With r²SCAN, we obtain for YCu₂Er (Fm3̄m, no. 225) an elastic constant C12 of 50.58 GPa, an elastic constant C44 of 38.90 GPa, a largest spin moment on one atom of 2.869 μB, a Poisson's ratio (Hill average) of 0.284, a longitudinal speed of sound in a polycrystal of 3.985 km/s and a transverse speed of sound in a polycrystal of 2.189 km/s.
With mBJ, we obtain for magnesium silicon nitride (P3m1, no. 156) (remark: doubtful) a hole mass (harmonic mean over directions) of 1.200 m_e.
Calculations on CsPdCoF₅ (Imma, no. 74) with PBE+U yield a largest spin moment on one atom of 2.780 μB.
With HSE06@PBE, we obtain for molybdenum sulfide selenide (P6̄m2, no. 187) a calculated band gap of 0.86 eV. Measurements on MoSeS (P3m1) find an optical gap of 1.78 eV (film, 1 layer, 0 K, photoluminescence of the neutral exciton).
With PBE, we obtain for cubic vanadium monoxide (remark: not the ground state; doubtful) a magnetic moment of 0.89 μB per atom.
With PBEsol, we obtain for HfWO₄ (Cmmm, no. 65) (using the HfZrO₄ cell parameters) a calculated band gap of 0.00 eV.
Calculations on HfVS₄ (P3̄m1, no. 164) ((0001)-plane biaxial strain: -2%) with PBE+D3(BJ) yield a strain normal to the (0001) plane of 0.920 %.
With PBEsol, we obtain for CoF2 (P42/mnm) a lattice constant a of 4.652 Å, a lattice constant c of 3.167 Å, a density of 4.696 g/cm³, a mean distance to the nearest neighbour of 1.994 Å, a shortest distance from F to its first shell of neighbours of 1.994 Å and a longest distance from F to its first shell of neighbours of 2.046 Å. In the lab, it shows a = 4.7, c = 3.19 Å (rutile) and a density of 4.43 g/cm³.